First-principles data

We ran a learned potential, on a structure that the potential relaxed and DFT didn't on LiIr2Bi (space group Fm-3m) and found that its mean atomic volume of the structure optimised with a machine-learned potential and not with DFT is 15.44 Å3/atom, its MLIP formation energy (MLIP-relaxed structure, no DFT relaxation) is 0.179 eV atom⁻¹ and its machine-learned force field energy above the hull of competing phases (MLFF-optimised geometry, not optimised by DFT) is 397 meV/atom.

When LaPd3Ge (space group Pm-3m) is calculated with a learned potential, on a structure that the potential relaxed and DFT didn't, the mean atomic volume of the structure optimised with a machine-learned potential and not with DFT is 20.52 Å3/atom, the MLIP formation energy (MLIP-relaxed structure, no DFT relaxation) is -0.566 eV atom⁻¹ and the machine-learned force field energy above the hull of competing phases (MLFF-optimised geometry, not optimised by DFT) is 308 meV/atom.

We ran a learned potential, on a structure that the potential relaxed and DFT didn't on CaMnSi (space group P63/mmc) and found that its mean atomic volume of the structure optimised with a machine-learned potential and not with DFT is 21.68 Å3/atom, its MLIP formation energy (MLIP-relaxed structure, no DFT relaxation) is -0.229 eV atom⁻¹ and its machine-learned force field energy above the hull of competing phases (MLFF-optimised geometry, not optimised by DFT) is 170 meV/atom. As measured, CaMnSi (P4/nmm) has a volume of 20.82 Å³/atom (diffraction).

We ran a learned potential, on a structure that the potential relaxed and DFT didn't on CoSiB (space group Pnma) and found that its mean atomic volume of the structure optimised with a machine-learned potential and not with DFT is 9.87 Å3/atom, its MLIP formation energy (MLIP-relaxed structure, no DFT relaxation) is -0.212 eV atom⁻¹ and its machine-learned force field energy above the hull of competing phases (MLFF-optimised geometry, not optimised by DFT) is 160 meV/atom.

We ran a learned potential, on a structure that the potential relaxed and DFT didn't on SmMg4Cd5 (space group P4/m) and found that its mean atomic volume of the structure optimised with a machine-learned potential and not with DFT is 21.82 Å3/atom, its MLIP formation energy (MLIP-relaxed structure, no DFT relaxation) is -0.139 eV atom⁻¹ and its machine-learned force field energy above the hull of competing phases (MLFF-optimised geometry, not optimised by DFT) is 42 meV/atom.

When Y3NiSn3Ge3 (space group Cmcm) is calculated with a learned potential, on a structure that the potential relaxed and DFT didn't, the mean atomic volume of the structure optimised with a machine-learned potential and not with DFT is 21.63 Å3/atom, the MLIP formation energy (MLIP-relaxed structure, no DFT relaxation) is -0.688 eV atom⁻¹ and the machine-learned force field energy above the hull of competing phases (MLFF-optimised geometry, not optimised by DFT) is 37 meV/atom.

When YVCo4Sn2 (space group I41/amd) is calculated with a learned potential, on a structure that the potential relaxed and DFT didn't, the mean atomic volume of the structure optimised with a machine-learned potential and not with DFT is 14.89 Å3/atom, the MLIP formation energy (MLIP-relaxed structure, no DFT relaxation) is -0.242 eV atom⁻¹ and the machine-learned force field energy above the hull of competing phases (MLFF-optimised geometry, not optimised by DFT) is 92 meV/atom.

We ran a learned potential, on a structure that the potential relaxed and DFT didn't on LiTlTiO4 (space group Imma) and found that its mean atomic volume of the structure optimised with a machine-learned potential and not with DFT is 11.57 Å3/atom, its MLIP formation energy (MLIP-relaxed structure, no DFT relaxation) is -2.151 eV atom⁻¹ and its machine-learned force field energy above the hull of competing phases (MLFF-optimised geometry, not optimised by DFT) is 89 meV/atom.

When Li3Cu5Ge4 (space group P3m1) is calculated with a learned potential, on a structure that the potential relaxed and DFT didn't, the mean atomic volume of the structure optimised with a machine-learned potential and not with DFT is 13.69 Å3/atom, the MLIP formation energy (MLIP-relaxed structure, no DFT relaxation) is -0.085 eV atom⁻¹ and the machine-learned force field energy above the hull of competing phases (MLFF-optimised geometry, not optimised by DFT) is 108 meV/atom.

We ran a learned potential, on a structure that the potential relaxed and DFT didn't on KFeCl4 (potassium tetrachloridoferrate(III)) (space group R3) and found that its mean atomic volume of the structure optimised with a machine-learned potential and not with DFT is 24.56 Å3/atom, its MLIP formation energy (MLIP-relaxed structure, no DFT relaxation) is -1.447 eV atom⁻¹ and its machine-learned force field energy above the hull of competing phases (MLFF-optimised geometry, not optimised by DFT) is 82 meV/atom. As measured, KFeCl4 (P21) has a volume of 29.37 Å³/atom (293 K, diffraction).

We ran a learned potential, on a structure that the potential relaxed and DFT didn't on BeNiS2 (space group P-4m2) and found that its mean atomic volume of the structure optimised with a machine-learned potential and not with DFT is 15.23 Å3/atom, its MLIP formation energy (MLIP-relaxed structure, no DFT relaxation) is -0.807 eV atom⁻¹ and its machine-learned force field energy above the hull of competing phases (MLFF-optimised geometry, not optimised by DFT) is 85 meV/atom.

We ran a learned potential, on a structure that the potential relaxed and DFT didn't on Rb4LiFe2O8 (space group Cm) and found that its mean atomic volume of the structure optimised with a machine-learned potential and not with DFT is 17.26 Å3/atom, its MLIP formation energy (MLIP-relaxed structure, no DFT relaxation) is -1.545 eV atom⁻¹ and its machine-learned force field energy above the hull of competing phases (MLFF-optimised geometry, not optimised by DFT) is 32 meV/atom.

We ran a learned potential, on a structure that the potential relaxed and DFT didn't on Fe2HfN3 (space group P3m1) and found that its mean atomic volume of the structure optimised with a machine-learned potential and not with DFT is 12.75 Å3/atom, its MLIP formation energy (MLIP-relaxed structure, no DFT relaxation) is -0.483 eV atom⁻¹ and its machine-learned force field energy above the hull of competing phases (MLFF-optimised geometry, not optimised by DFT) is 234 meV/atom.

When Ta2FeSi2 (space group Immm) is calculated with a learned potential, on a structure that the potential relaxed and DFT didn't, the mean atomic volume of the structure optimised with a machine-learned potential and not with DFT is 13.93 Å3/atom, the MLIP formation energy (MLIP-relaxed structure, no DFT relaxation) is -0.537 eV atom⁻¹ and the machine-learned force field energy above the hull of competing phases (MLFF-optimised geometry, not optimised by DFT) is 27 meV/atom.

We ran a learned potential, on a structure that the potential relaxed and DFT didn't on Rh3BeAl3 (space group R-3) and found that its mean atomic volume of the structure optimised with a machine-learned potential and not with DFT is 12.60 Å3/atom, its MLIP formation energy (MLIP-relaxed structure, no DFT relaxation) is -0.883 eV atom⁻¹ and its machine-learned force field energy above the hull of competing phases (MLFF-optimised geometry, not optimised by DFT) is 130 meV/atom.

We ran a learned potential, on a structure that the potential relaxed and DFT didn't on Sc2Tl (space group P4/nmm) and found that its mean atomic volume of the structure optimised with a machine-learned potential and not with DFT is 23.61 Å3/atom, its MLIP formation energy (MLIP-relaxed structure, no DFT relaxation) is -0.307 eV atom⁻¹ and its machine-learned force field energy above the hull of competing phases (MLFF-optimised geometry, not optimised by DFT) is 72 meV/atom.

When TiCoB (space group P-62m) is calculated with a learned potential, on a structure that the potential relaxed and DFT didn't, the mean atomic volume of the structure optimised with a machine-learned potential and not with DFT is 10.20 Å3/atom, the MLIP formation energy (MLIP-relaxed structure, no DFT relaxation) is -0.662 eV atom⁻¹ and the machine-learned force field energy above the hull of competing phases (MLFF-optimised geometry, not optimised by DFT) is 2 meV/atom.

We ran a learned potential, on a structure that the potential relaxed and DFT didn't on Li6BN3 (space group P63/m) and found that its mean atomic volume of the structure optimised with a machine-learned potential and not with DFT is 8.86 Å3/atom, its MLIP formation energy (MLIP-relaxed structure, no DFT relaxation) is -0.674 eV atom⁻¹ and its machine-learned force field energy above the hull of competing phases (MLFF-optimised geometry, not optimised by DFT) is 65 meV/atom.

When Na3MgNbO5 (space group C2) is calculated with a learned potential, on a structure that the potential relaxed and DFT didn't, the mean atomic volume of the structure optimised with a machine-learned potential and not with DFT is 11.22 Å3/atom, the MLIP formation energy (MLIP-relaxed structure, no DFT relaxation) is -2.553 eV atom⁻¹ and the machine-learned force field energy above the hull of competing phases (MLFF-optimised geometry, not optimised by DFT) is 34 meV/atom.

When Dy4Ir7Sn6 (space group Im-3m) is calculated with a learned potential, on a structure that the potential relaxed and DFT didn't, the mean atomic volume of the structure optimised with a machine-learned potential and not with DFT is 19.18 Å3/atom, the MLIP formation energy (MLIP-relaxed structure, no DFT relaxation) is -0.803 eV atom⁻¹ and the machine-learned force field energy above the hull of competing phases (MLFF-optimised geometry, not optimised by DFT) is -55 meV/atom.

We ran a learned potential, on a structure that the potential relaxed and DFT didn't on VMoO5 (vanadyl molybdate) (space group P4/n) and found that its mean atomic volume of the structure optimised with a machine-learned potential and not with DFT is 12.96 Å3/atom, its MLIP formation energy (MLIP-relaxed structure, no DFT relaxation) is -2.165 eV atom⁻¹ and its machine-learned force field energy above the hull of competing phases (MLFF-optimised geometry, not optimised by DFT) is 30 meV/atom.